Simulation summary

the titanium chromium carbide Ti3CrC4 (Cmmm, #65) was studied in MACE-MPA-0 (machine-learned potential), where its cell volume per atom equals 9.6 Å³ per atom.
Within r2SCAN+SOC, PtPdCuGa intermetallic (P4mm, #99) is found to have a cell volume per atom of 13.8 Å³ per atom.
Ti3RuZn2 intermetallic (P4/mmm, #123) (+1% uniaxial strain parallel to [001]) was studied in r²SCAN, where its cell volume per atom equals 15.0 Å³ per atom.
Within MACE-MPA-0 (machine-learned potential), Mo2Co4PtGeSi4 (I4mm) is found to have a cell volume per atom of 12.2 Å³ per atom.
Within HSE06, In4AlN3As2 (Cm, #8) (+2% uniaxial strain parallel to [010]) is found to have a cell volume per atom of 18.5 Å³ per atom.
ordered Si0.5Sn0.5 (P-4m2, #115) was studied in MS2, where its cell volume per atom equals 26.7 Å³ per atom.
Within PBEsol, Hf5Zn3 intermetallic (P4/mmm, #123) is found to have a cell volume per atom of 18.6 Å³ per atom.
Sr2PtAuGa12 intermetallic (I4/mmm, #139) was studied in r²SCAN, where its cell volume per atom equals 19.7 Å³ per atom.
Within HSE06+D3, α-CO (P2_13, #198) (external pressure of 2 GPa) is found to have a cell volume per atom of 17.0 Å³ per atom.
Within MACE-MPA-0 (machine-learned potential), Ru2CoAl4 intermetallic (P4/mmm, #123) is found to have a cell volume per atom of 14.3 Å³ per atom.
Within PET-MAD-S 1.6 (machine-learned potential), Ti2GaN (P63/mmc) (+0.8% uniaxial strain along [1-100]) is found to have a cell volume per atom of 13.0 Å³ per atom.
the hafnium palladium phosphide HfPdP (P-62m, #189) was studied in PBEsol, where its cell volume per atom equals 15.3 Å³ per atom.
Within rev-vdW-DF2, AsSb (P63/mmc) is found to have a cell volume per atom of 25.2 Å³ per atom. Experiment gives AsSb (R-3m) a volume of 25.35 Å³/atom (diffraction).
orthorhombic CHN (Imm2) was studied in PET-MAD-S 1.6+D3(BJ) (machine-learned potential), where its cell volume per atom equals 13.5 Å³ per atom.
the calcium hafnium sulfide Ca3Hf2S7 (I4/mmm, #139) was studied in PBEsol, where its cell volume per atom equals 23.3 Å³ per atom.
Au2AgSn4 intermetallic (R-3m, #166) was studied in r²SCAN, where its cell volume per atom equals 24.0 Å³ per atom.